crystal	symmetry	system	experiment	theory	computed band gap [eV]
Al2O3	-	(0001) film, about 9 Å thick, with Ga for the outermost Al	-	r2SCAN+D3(BJ)	4.61
LuAgSe2 (001) surface	P2_12_12_1	20.1 Å thick	-	DFT (r2SCAN)	1.65
Ga2AlAs2Sb	Pmn2_1	-	-	DFT (PBEsol)	0.53
KMgAs (11-20) surface	P6_3mc	8.9 Å thick	-	revPBE+D3	0.82
Ge2SeS	Pmc21	-	Ge2SeS (alloy, Pnma): band gap 1.38 eV (polarised absorption and photoreflectance)	GLLB-SC	1.57
O3-NaCoO2 (11-20) surface	-	7.3 Å thick	-	revPBE	0.00
Pb2HfZrO6	Pmm2	-	-	DFT (r2SCAN)	2.62
LiScO2 (001) surface	P4_12_12	4.9 Å thick	-	hybrid DFT (HSE06)	4.30
SnS2 (110) surface	I-42d	7.6 Å thick	bulk SnS2 (P-3m1): band gap 2.31 eV	DFT (LDA)	1.23
InGa2N3	Imm2	-	-	HSE06@PBE	1.62
alpha-quartz SiO2	P3_121	-	band gap 9.0 eV (quartz, approximate)	PW91	5.74
D019 NbCo3 (10-10) surface	-	9.0 Å thick	-	DFT (LDA)	0.00
ordered Sn0.5Si0.5O2	P2_1	-	-	PBE+D3(BJ)	3.10
ordered CdSe0.5S0.5	Cm	-	-	HSE06@PBE	1.54
Ta2NbCN2	Amm2	-	-	revPBE	0.00
ordered Ga0.5Al0.5N	R-3m	-	-	DFT (PBE)	2.40